compound, space group, system, theory, remark, result, experimental value
SnTe, Pnma, at 1 GPa, MS1, -, density of states within about 0.2 eV of the Fermi energy 0.029 states/eV per atom, -
AgCNS, R3m, under uniaxial strain of +0.5% in the [1-100] direction, DFT (r2SCAN), without LO-TO splitting, highest Γ-point phonon frequency 2204 1/cm, "unstrained AgCNS (C2/c): highest zone-centre phonon = 2150 cm⁻¹ (powder, Raman)"
GaAl2P2As, P3m1, under uniaxial strain of +2% in the [11-20] direction, DFT (LDA), -, calculated energy gap 1.17 eV, -
ScAsSe3, P2_1/m, -, DFT (LDA), -, "calculated direct gap E_g,dir 0.728 eV", -
Hg4Zn3Se2Te5, R3m, -, DFT-PBEsol, -, heat of formation -0.26 eV atom⁻¹, -
NaKTe, F-43m, -, DFT (r2SCAN), -, "density 2.671 g/cc; ⟨d_NN⟩ 3.371 Å; a-axis lattice constant 7.785 Å; ⟨d_NN⟩ (K site, 4-fold coordination) 3.371 Å", -
NiPbF6, R-3, -, AK13, -, max. atomic spin moment m_s 1.724 μ_B, -
BaSrTe2, P4/mmm, -, hybrid DFT (HSE06), -, "calculated direct gap E_g,dir 2.404 eV", -
PbZn2HgS4, I-42m, -, DFT-PBEsol, -, reciprocal of the direction-averaged inverse hole effective mass 0.993 m₀; Γ-point frequency of the computational cell's topmost phonon branch 290.8 1/cm, -
ferroelectric LiNbO3, -, under uniaxial strain of +1.2% in the [0001] direction, GW (G0W0 from HSE06), -, calculated energy gap 5.56 eV, unstrained LiNbO3 (R3c): optical gap = 3.81 eV (optical absorption)
Fr2TlInBr6, Fm-3m, -, RS-DDH, -, calculated energy gap 3.26 eV, -
Ta3VPt4Al4, P-43m, -, DFT-PBEsol, doubtful: the gap is so narrow that the bands may be inverted, effective mass of electrons 0.12 m₀, -